MnGa2Se4 (I-4)
functional: B3LYP
calculated bandgap: 2.53 eV
lab value: band gap = 2.67 eV (defective chalcopyrite, single crystal, 0 K, temperature-dependent optical absorption)

Ga2Al4N5P (P3m1, #156), under biaxial strain of +2.25% in the (11-20) plane
functional: DFT-PBEsol
atomic volume: 12.4 Å3/atom

Zr3Ir6Fe2Co (C2/m)
functional: BEEF-vdW
net magnetization: 0.35 μB per atom

NaGaGe (P63/mmc)
functional: rSCAN
remark: doubtful
harmonic mean of the directional hole effective masses: 0.102 m₀